DFT results

crystal  space group  case  functional  remark  result  measured
SmMn<sub>2</sub>Ge<sub>2</sub>  I4/mmm  -  r²SCAN  -  formation energy -0.62 eV/atom  -
Co<sub>25</sub>Ru<sub>4</sub>  I-43m  dilute W impurity  r²SCAN  -  solution enthalpy ΔH<sub>sol</sub> of tungsten 0.08 eV; solution energy of W at the solubility limit 0.39 eV; volume change per W solute atom 2.2 Å^3  -
Ti (titanium)  P4<sub>1</sub>32  (111) face  r²SCAN  -  specific surface energy 1.93 J/m2  Ti (P63/mmc): mean surface energy 1.7 J/m²
Sc<sub>2</sub>RuRh  Fm-3m  -  r2SCAN+rVV10  -  bulk modulus B 157 GPa  -
Mn<sub>3</sub>GaVSe<sub>8</sub>  R3m  -  HSE06  -  computed E<sub>gap</sub> 0.00 eV  -
Zn2SnGeP4  I-4  -  QSGW  -  E<sub>g</sub>^dir (QSGW) 2.29 eV  -
La<sub>3</sub>Al  Pm-3m  -  r²SCAN  -  mass density 5.95 g/cm3; ΔE vs. competing phases 39 meV per atom; cohesion energy 4.07 eV/atom; density of states at the Fermi level 1.45 per eV per atom  density 5.576 g/cm³ (cubic, X-ray density)
Ag<sub>5</sub>Se<sub>3</sub>  P-1  -  r²SCAN  -  mass density 7.46 g/cm3; ΔE vs. competing phases 46 meV per atom; cohesion energy 2.82 eV/atom; density of states at the Fermi level 0.32 per eV per atom  -
Ca3CuAg  Pmc21  (112) surface  r2SCAN+rVV10  -  specific surface energy 0.78 J/m2  -
Mg<sub>7</sub>FeSi<sub>4</sub>O<sub>16</sub>  P-1  -  r2SCAN+U  the magnetic order is undecided  largest site-resolved magnetic moment 3.48 μ_B; J<sub>s</sub> 0.16 T; energy by which FM order is favored over the best competing order -1 meV per magnetic atom  -
Cu2ZnSiTe3S  P1  (010) surface  r²SCAN  -  specific surface energy 0.38 J/m2  -
Tl<sub>2</sub>HgSnSe<sub>4</sub>  I-42m  -  an optimally tuned hybrid with spin-orbit coupling  -  computed E<sub>gap</sub> 1.25 eV  band gap 1.26 eV
HoRh<sub>2</sub>Sn  I4/mmm  (213) face  r²SCAN  -  specific surface energy 1.38 J/m2  -
Mg2PN3  Cc  -  r²SCAN  -  mass density 3.10 g/cm3; ΔE vs. competing phases 86 meV per atom; cohesion energy 4.57 eV/atom  -
Er3Mn2Co7  R-3m  (0001) surface  r²SCAN  -  specific surface energy 1.84 J/m2  -
Mo<sub>2</sub>NiAs  C2/m  -  r²SCAN  -  magnetic moment 0.00 μB/atom  -